Simulation summary

Compound	Space group	System	Theory	Result	experiment
hexagonal Pd<sub>2</sub>Si	-	-	r²SCAN	lattice constant a 6.464 Å; lattice constant c 3.509 Å	a = 6.49, c = 3.43 Å (C22)
filled skutterudite PrFe<sub>4</sub>P<sub>12</sub>	-	-	HSE06+D3	volume 13.2 Å³ per atom	volume = 14.03 Å³/atom (diffraction)
pyrochlore Y2Ti2O7	Fd-3m	-	r²SCAN+D4	lattice constant a 10.073 Å	a = 10.089 Å (powder X-ray diffraction)
bertrandite Be<sub>4</sub>Si<sub>2</sub>O<sub>7</sub>(OH)<sub>2</sub>	-	-	PBE0	computed band gap 8.50 eV	-
anglesite (PbSO4)	Pnma	-	r²SCANh	lattice constant a 8.446 Å; lattice constant b 5.412 Å; lattice constant c 6.973 Å	a = 8.48 Å (synchrotron powder XRD, on the paper's own axes)
thortveitite-type Mn<sub>2</sub>P<sub>2</sub>O<sub>7</sub>	-	-	r²SCANh	volume 11.4 Å³ per atom	volume = 11.45 Å³/atom (diffraction)
Na<sub>2</sub>MnGe<sub>2</sub>Se<sub>6</sub>	I4/mcm	structure relaxed with r2SCAN+rVV10	HISS	computed least direct gap 2.79 eV	-
CrOCl	Pmmn	at the r2SCAN+U+rVV10 geometry	r²SCANh	computed band gap 2.83 eV	band gap = 2.8 eV (bulk)
CeSi	Pnma	-	r²SCAN+rVV10	formation energy -0.73 eV per atom	-
rock-salt DyAs	-	-	MS2	volume 23.8 Å³ per atom	volume = 24.14 Å³/atom (diffraction)
CsCl-type RuGa	-	-	r²SCAN-L	volume 13.7 Å³ per atom	volume = 13.64 Å³/atom (diffraction)
GaF3	R-3c	-	MS2	lattice constant a 4.977 Å; lattice constant c 13.110 Å	a = 5.012, c = 12.99 Å (293 K, diffraction)
NH<sub>6</sub>AsO<sub>4</sub>	I-42d	-	B3LYP	computed least direct gap 6.47 eV	-
Ni<sub>3</sub>TeO<sub>6</sub>	R3	-	PBE0	lattice constant a 5.103 Å; lattice constant c 13.792 Å	a = 5.103, c = 13.755 Å (diffraction)
MgO	-	-	BLYP	computed band gap 4.60 eV	band gap = 7.8 eV (direct)
CeRu2Si2	I4/mmm	-	OFR2	magnetic moment 0.00 μB per atom	-
GdRh2	Fd-3m	-	vdW-DF2	volume 19.6 Å³ per atom	-
marcasite-type FeSe<sub>2</sub>	Pnnm	-	r²SCAN+rVV10	spin moment of Fe 0.00 μB	-
cubic BaSnO<sub>3</sub>	Pm-3m	-	RPBE	bulk modulus 121 GPa	bulk modulus = 145.87 GPa (cubic, ceramic, 298 K, about 95% dense, derived from measured E and G)
scheelite-type BaMoO<sub>4</sub>	I4<sub>1</sub>/a	-	LAK	isotropic shear modulus 26.9 GPa; isotropic Young's modulus 71.2 GPa; isotropic Poisson's ratio 0.325; elastic constant C11 102 GPa; elastic constant C12 60.3 GPa; elastic constant C13 49.3 GPa	-
FeOCl	Pmmn	-	r²SCAN	bulk modulus 32 GPa	bulk modulus = 45 GPa (FeOCl type, 6 K, XRD equation of state)
CuCd(SeO<sub>3</sub>)<sub>2</sub>	P2<sub>1</sub>/c	-	optB88-vdW	volume 14.4 Å³ per atom	volume = 14.13 Å³/atom (293 K, diffraction)
pyrite-type PtAs<sub>2</sub>	-	-	rVV10	bulk modulus 123 GPa	bulk modulus = 224 GPa (cubic pyrite, powder, synchrotron X-ray diffraction in diamond anvil cell)
SnGeS<sub>3</sub>	P2<sub>1</sub>/c	structure relaxed with r2SCAN+rVV10	QSGW with the vertex	computed band gap 2.73 eV	band gap = 2.23 eV